DFT results

Q: What does PBE give for CoNiAl2 (space group P4/mmm) (-2.4% biaxial strain in the (110) plane)?
A: The density of electronic states g(E) within roughly 0.2 eV on either side of the Fermi level is 0.601 states/eV per atom, the ⟨v_F⟩ is 4.078 10⁵ m/s, the degree of spin polarisation around E_F is 6.15 %, the maximum local spin moment is 0.131 Bohr magnetons and the energy relative to the unstrained structure is 3.855 meV per atom.

As measured, AlPO4 (P3121) has a formation enthalpy of -1734 kJ/mol, or -2.995 eV/atom (berlinite, hexagonal, 298 K).
Q: What does PBEsol give for α-berlinite (aluminum phosphate) (remark: doubtful: it includes the strain energy of another functional's geometry)?
A: The E_form is -2.7 eV atom⁻¹.

Q: What does PET-OMat-S (machine-learned potential) give for WMoN2 (space group P-3m1) (-1.5% uniaxial strain along [0001])?
A: The atomic volume is 10 A^3/atom.

Experimentally, NaMgF3 (Pnma) has a formation enthalpy of -3.557 eV/atom (298 K).
Task: estimate the r2SCAN+rVV10 result for CaIrO3-type sodium magnesium fluoride (initial space group Cmcm).
Answer: E_form -3.5 eV atom⁻¹

Q: What does r2SCAN give for zinc-blende BeS (space group F-43m) (-3% uniaxial strain along [001], other dimensions held)?
A: The minimum optical phonon frequency ω_min at the Γ point (imaginary modes negative) is 588.2 cm^-1, the mean high-frequency relative permittivity is 4.994, the long-wavelength index of refraction (isotropic average) is 2.235 and the birefringence n_∥ − n_⊥ relative to the optic axis is -0.019.

Q: What does PBE give for monoclinic Sn4Pb4CuAu (space group C2) (biaxial ε_∥ = +2%, (001) plane)?
A: The a is 6.964 Å, the unit-cell parameter b is 12.16 Å, the c is 6.610 Å, the calculated density is 9.280 g cm⁻³, the nearest-neighbor distance averaged over all atoms is 2.874 Å and the shortest Sn–neighbor distance in the first coordination shell is 2.760 Å.

Q: What does LDA give for monoclinic Mo2F5 (space group C2/c)?
A: The atomic volume is 12 A^3/atom.

Q: What does PBE give for SrSc2TiO6 (space group R32)?
A: The a is 5.591 Å, the c is 14.34 Å, the calculated density is 4.124 g cm⁻³ and the nearest-neighbor distance averaged over all atoms is 1.972 Å.

Task: estimate the PBEsol result for NiCoPt2 (space group Cmmm) (+1% biaxial strain in the (010) plane).
Answer: longest center-to-vertex distance in the Ni coordination polyhedron 2.699 Å and ε_zz (z normal to the (010) plane) -1.177 %

Q: What does PBE give for monoclinic TiSc2SiO7 (space group Cm) (biaxial ε_∥ = -2.4%, (001) plane)?
A: The longest center-to-vertex distance in the O coordination polyhedron is 2.092 Å and the ε_zz (z normal to the (001) plane) is 2.518 %.

When Ni2Ta (I4/mmm) is measured, the volume is 13.11 Å³/atom (diffraction).
Q: What does MACE-MPA-0 (machine-learned potential) give for C11b Ni2Ta?
A: The atomic volume is 13 A^3/atom.

Task: estimate the PET-MAD-S 1.6 (machine-learned potential) result for trigonal In6AgNi3 (space group P3m1) (biaxial ε_∥ = -2.4%, (11-20) plane).
Answer: atomic volume 18 A^3/atom

Q: What does SevenNet-l3i5 (machine-learned potential) give for cubic InAuCu2 (space group F-43m) (remark: without LO-TO splitting)?
A: The top zone-centre optical mode is 141 cm^-1.

Q: What does SCAN give for Fe5Rh4Co (space group P4/m)?
A: The magnetization M is 2.2 μB per atom.

Q: What does HSE06 give for a two-dimensional structure of Ti2Cl3Br3?
A: The magnetization M is 0.2 μB per atom.

Task: estimate the PW91 result for trigonal Al3SbAs2 (space group P3m1) (cell parameters taken from Ga3SbAs2).
Answer: computed E_g (direct) 0.805 eV